Simulation summary

Crystal & Space group & Case & Theory & Remark & Calculated E$_{gap}$ [eV] & experiment \\
\hline
YSiGeNbS$_8$ & #119 & - & HSE06 & - & 1.51 & - \\
ordered Sn$_{0.25}$Ge$_{0.75}$Se & - & isolated sheet, biaxially strained in plane by +1.6% & HSE06@PBE & - & 1.68 & - \\
Ni$_2$CuIn$_3$ & #65 & - & PBEsol & - & 0.00 & - \\
ordered Sn$_{0.25}$Si$_{0.75}$C & #215 & -3.6% strain along [111], no Poisson relaxation & GW (G0W0 from PBE) & - & 2.28 & - \\
Sc2SSeTe & - & two-dimensional crystal & HSE03 & - & 1.66 & - \\
KCrH$_3$ & #221 & - & LDA & - & 0.00 & - \\
ordered In$_{0.5}$Sc$_{0.5}$N & #156 & at 3 gigapascals & GW (G0W0 from PBE) & - & 2.22 & - \\
RuMoN$_2$ & #123 & - & HSEsol & - & 0.00 & - \\
HfZr$_4$CN$_4$ & #166 & under uniaxial strain of +3% in the [0001] direction & PBE & - & 0.00 & - \\
InSbSeTe$_2$ & - & isolated sheet & HSE06 & - & 0.48 & - \\
ordered Ge$_{0.375}$Si$_{0.625}$ & #38 & ε$_{biax}$ = +1% in the (100) plane & PBE & - & 0.32 & - \\
anti-Ruddlesden-Popper Sr$_4$Sb$_2$O & - & - & HSE06@PBE & - & 1.69 & - \\
LaBiAl$_2$O$_6$ & #121 & - & HSE06@PBE & - & 3.86 & - \\
ordered Sn$_{0.5}$Si$_{0.5}$O$_2$ & #4 & - & HSE06@PBE & - & 4.94 & - \\
ordered WSe$_{0.25}$S$_{1.75}$ & #160 & ε$_{biax}$ = +0.5% in the (0001) plane & HSE06@PBE & - & 1.37 & - \\
CsTlF$_3$ & #225 & ε$_{biax}$ = +2% in the (001) plane & LDA & - & 1.70 & - \\
SiCO$_4$ & #5 & at 7.5 gigapascals & PBE0@PBE & - & 7.66 & - \\
SnGeBi2Sb2Se8 & P2 & - & HSE06 & doubtful: the step to a band edge, which was taken from another method's bands, may not hold here & 0.00 & - \\
hexagonal tungstia & #191 & - & PBE0@PBE & - & 2.85 & WO3 (hexagonal, P6/mmm): band gap 2.74 eV (nanostructure, UV-vis diffuse reflectance) \\
ordered SnS$_{0.5}$Se$_{0.5}$ & #31 & at 1.5 gigapascals & optB88-vdW & - & 0.66 & - \\
ordered In$_{0.5}$Ga$_{0.5}$N & #160 & - & RPBE+D3 & - & 0.15 & In0.5Ga0.5N (alloy, wurtzite, P63mc): band gap 1.75 eV (film, 295 K, optical absorption) \\
In$_5$AlN$_3$Sb$_3$ & #6 & using the Ga$_5$AlN$_3$Sb$_3$ cell parameters & PBE & - & 0.00 & - \\
In7GaTeSe7 & P3m1 & +1.5% shear strain between [11-20] and [1-100] & HSE06@PBE & - & 0.63 & - \\
rutile magnesium difluoride & #136 & ε$_{biax}$ = -1% in the (001) plane & GW (G0W0 from PBE) & - & 11.25 & unstrained MgF2 (P42/mnm): optical gap 11.8 eV (single crystal) \\